DFT results

Task: estimate the vdW-DF-C09 result for K5CoSeO2 (P4/mmm, #123).
Answer: theoretical widest band gap in the vicinity of the Fermi level 0.785 eV and theoretical energy gap between occupied and unoccupied states 0.282 eV

Task: estimate the GW (G0W0 from r2SCAN) result for Co_Hf in cotunnite HfO2 (12.5% Co substitution) (remark: doubtful: the cells may be in different spin or electronic states, so their differences needn't come from the stated change).
Answer: theoretical widest band gap in the vicinity of the Fermi level 2.147 eV and theoretical energy gap between occupied and unoccupied states 1.339 eV
As measured, undoped HfO2 (monoclinic, P21/c) has a band gap of 5.8 eV.

Q: What does SOGGA give for SrMnF6 (R-3m, #166)?
A: The theoretical widest band gap in the vicinity of the Fermi level is 2.216 eV and the theoretical energy gap between occupied and unoccupied states is 2.216 eV.

Q: What does hybrid DFT (HSE06) give for a neutral Mo vacancy in MoO3 (Pnna) (32-atom cell)?
A: The theoretical widest band gap in the vicinity of the Fermi level is 1.676 eV and the theoretical energy gap between occupied and unoccupied states is 1.532 eV.
As measured, undoped MoO3 (Pnma) has an optical gap of 3.05 eV (direct edge, optical spectra).

Q: What does DFT (r2SCAN) give for Zn_Ag (site 2 of 2) in Ag2PbSnCl6 (R3, #146) (12.5% Zn substitution)?
A: The theoretical widest band gap in the vicinity of the Fermi level is 2.856 eV and the theoretical energy gap between occupied and unoccupied states is 0.000 eV.

Q: What does r2SCAN0+SOC give for a neutral S vacancy in Zn6S2Se3Te (P-4m2) (24-atom cell)?
A: The theoretical widest band gap in the vicinity of the Fermi level is 2.939 eV and the theoretical energy gap between occupied and unoccupied states is 2.939 eV.

Task: estimate the DFT (LDA) result for a neutral O interstitial in MgZnGa4O8 (R3m) (28-atom cell).
Answer: theoretical widest band gap in the vicinity of the Fermi level 1.940 eV and theoretical energy gap between occupied and unoccupied states 1.940 eV
As measured, undoped Zn0.5Mg0.5Ga2O4 (alloy, spinel, Fd-3m) has an optical gap of 4.75 eV (single crystal, 298 K, direct, from α² extrapolation, optical absorption).

Q: What does LDA+U give for Fe_Cu in CuSiO3 (Pmma, #51) (sublattice concentration 1/8) (remark: not the ground state; doubtful)?
A: The theoretical widest band gap in the vicinity of the Fermi level is 1.129 eV.
As measured, undoped CuSiO3 (dehydrated dioptase, R-3) has a band gap of 3.52 eV (powder, 300 K, UV-VIS reflectance).

Q: What does DSH give for a neutral Al vacancy (site 2 of 3) in InGaAl3N5 (Cm) (30-atom cell) (remark: doubtful)?
A: The theoretical widest band gap in the vicinity of the Fermi level is 1.319 eV.

Q: What does DFT-PBEsol give for Li_Ag in tetragonal AgGaS2 (sublattice concentration 1/8)?
A: The theoretical widest band gap in the vicinity of the Fermi level is 1.131 eV and the theoretical energy gap between occupied and unoccupied states is 1.131 eV.
Experimentally, undoped AgGaS2 (chalcopyrite, I-42d) has a band gap of 2.69 eV (300 K, direct).

Task: estimate the DFT-PBEsol result for Rb_Cs in Cs2InF5 (P4/mmm, #123) (sublattice concentration 1/8).
Answer: theoretical widest band gap in the vicinity of the Fermi level 5.062 eV and theoretical energy gap between occupied and unoccupied states 5.062 eV

Task: estimate the hybrid DFT (HSE06) result for Si_C in Ag2CO3 (P21/m, #11) (sublattice concentration 1/6).
Answer: theoretical widest band gap in the vicinity of the Fermi level 1.690 eV and theoretical energy gap between occupied and unoccupied states 1.690 eV
Measurements on undoped Ag2CO3 (monoclinic, P21/m) find a band gap of 2.5 eV.

Task: estimate the r2SCAN+D3(BJ) result for H_i× in HfSn3O8 (P2, #3) (periodic cell with 24 atoms).
Answer: theoretical widest band gap in the vicinity of the Fermi level 3.007 eV and theoretical energy gap between occupied and unoccupied states 0.000 eV

Q: What does DFT-PBEsol give for Cd_In (site 4 of 5) in TlIn5S6 (P21/m, #11) (sublattice concentration 1/20) (remark: doubtful: the moment doesn't fit the electron count, so bands are partly filled on this k-mesh)?
A: The theoretical widest band gap in the vicinity of the Fermi level is 0.774 eV and the theoretical energy gap between occupied and unoccupied states is 0.000 eV.

Task: estimate the hybrid DFT (HSE06) result for Br_i× in In2SnBr2I2 (P-1, #2) (periodic cell with 35 atoms).
Answer: theoretical widest band gap in the vicinity of the Fermi level 1.743 eV and theoretical energy gap between occupied and unoccupied states 0.000 eV

Task: estimate the hybrid DFT (HSE06) result for S_Hg× (next to 4 S) in ordered Hg0.375Zn0.625S0.5Te0.5 (Pm, #6) (periodic cell with 32 atoms).
Answer: theoretical widest band gap in the vicinity of the Fermi level 0.879 eV and theoretical energy gap between occupied and unoccupied states 0.879 eV

Task: estimate the r2SCAN+D3(BJ) result for Sb_P in LiHAlPO5 (P-1, #2) (sublattice concentration 1/4).
Answer: theoretical widest band gap in the vicinity of the Fermi level 4.469 eV and theoretical energy gap between occupied and unoccupied states 4.469 eV

Q: What does HISS give for As_O (site 1 of 4) in LaVO4 (P21/c, #14) (sublattice concentration 1/16)?
A: The theoretical widest band gap in the vicinity of the Fermi level is 2.040 eV, the theoretical energy gap between occupied and unoccupied states is 2.040 eV, the total spin moment per cell is 1 μB and the highest spin moment of any atom is 0.403 μB.
Experimentally, undoped LaVO4 (monoclinic monazite, P21/c) has a band gap of 3.4 eV (powder, 300 K, diffuse reflectance).

Q: What does hybrid DFT (HSE06) give for Se_S in Hg3STe2 (C2, #5) (11.1% Se substitution)?
A: The theoretical widest band gap in the vicinity of the Fermi level is 1.587 eV and the theoretical energy gap between occupied and unoccupied states is 1.587 eV.

Q: What does DD-r2SCANH give for O_F in CsScHgF6 (P312, #149) (5.56% O substitution)?
A: The theoretical widest band gap in the vicinity of the Fermi level is 7.469 eV, the theoretical energy gap between occupied and unoccupied states is 7.469 eV, the total spin moment per cell is 1 μB and the highest spin moment of any atom is 0.917 μB.

Task: estimate the HSE06+D3(BJ) result for Hf_Ta in Ta2W2O11 (R-3m, #166) (sublattice concentration 1/4).
Answer: theoretical widest band gap in the vicinity of the Fermi level 3.837 eV, theoretical energy gap between occupied and unoccupied states 0.000 eV, total spin moment per cell 1 μB and highest spin moment of any atom 0.319 μB

Q: What does B3LYP give for Al_V in orthorhombic InVO4 (sublattice concentration 1/6)?
A: The theoretical widest band gap in the vicinity of the Fermi level is 2.561 eV, the theoretical energy gap between occupied and unoccupied states is 2.561 eV, the total spin moment per cell is 2 μB and the highest spin moment of any atom is 0.776 μB.

Q: What does DD-r2SCANH give for rhombohedral perovskite LaGaO3?
A: The theoretical widest band gap in the vicinity of the Fermi level is 6.209 eV and the theoretical energy gap between occupied and unoccupied states is 6.209 eV.
When LaGaO3 (orthorhombic perovskite, Pnma) is measured, the band gap is 4.4 eV.

Task: estimate the hybrid DFT (HSE06) result for ordered PbS0.25Se0.5Te0.25 (R3m, #160).
Answer: theoretical widest band gap in the vicinity of the Fermi level 0.898 eV and theoretical energy gap between occupied and unoccupied states 0.898 eV

Q: What does rev-vdW-DF2 give for H_i× in GeSb2S4 (R3m, #160) (periodic cell with 28 atoms)?
A: The theoretical widest band gap in the vicinity of the Fermi level is 0.241 eV and the theoretical energy gap between occupied and unoccupied states is 0.000 eV.

Q: What does TASK give for Cd substituting for Ga (site 2 of 2) in In2Ga3P5 (C2) (11.1% Cd)?
A: The theoretical widest band gap in the vicinity of the Fermi level is 2.271 eV and the theoretical energy gap between occupied and unoccupied states is 0.000 eV.
As measured, Ga0.6In0.4P (alloy, F-43m) has an optical gap of 1.85 eV (continuous film 3-3.5 nm thick on GaP(111), ion-implanted and annealed, light absorption edge extrapolation).

Task: estimate the HISS result for Ir substituting for Bi (site 2 of 2) in rhombohedral BaBiO3 (1 in 8).
Answer: theoretical widest band gap in the vicinity of the Fermi level 1.053 eV, theoretical energy gap between occupied and unoccupied states 1.053 eV, total spin moment per cell 2 μB and highest spin moment of any atom 1.173 μB

Task: estimate the AM05 result for Te_Si (site 4 of 5) in 15R-SiC (sublattice concentration 1/35).
Answer: theoretical widest band gap in the vicinity of the Fermi level 1.466 eV and theoretical energy gap between occupied and unoccupied states 0.000 eV
As measured, undoped SiC (15R, R3m) has a band gap of 3.02 eV (0 K, indirect).

Task: estimate the hybrid DFT (HSE06) result for In substituting for Sr in BaSr2AlO4F (I4/mcm) (1 in 8).
Answer: theoretical widest band gap in the vicinity of the Fermi level 2.814 eV, theoretical energy gap between occupied and unoccupied states 1.298 eV and total spin moment per cell 1 μB

Q: What does HSEsol give for AuGaS2 (R-3m)?
A: The theoretical widest band gap in the vicinity of the Fermi level is 1.363 eV and the theoretical energy gap between occupied and unoccupied states is 1.363 eV.

Q: What does HISS give for scheelite-type BaMoO4 (I41/a)?
A: The theoretical widest band gap in the vicinity of the Fermi level is 6.580 eV and the theoretical energy gap between occupied and unoccupied states is 6.580 eV.
In the lab, BaMoO4 (I41/a) shows an optical gap of 4.5 eV (scheelite, powder, ball-milled 5 h at 500 rpm, crystallite size 24 nm, UV-Vis absorption).

Q: What does r2SCAN0 give for wurtzite CdS (P63mc)?
A: The theoretical widest band gap in the vicinity of the Fermi level is 3.231 eV and the theoretical energy gap between occupied and unoccupied states is 3.231 eV.
In experiments on it, the band gap is 2.4 eV (bulk).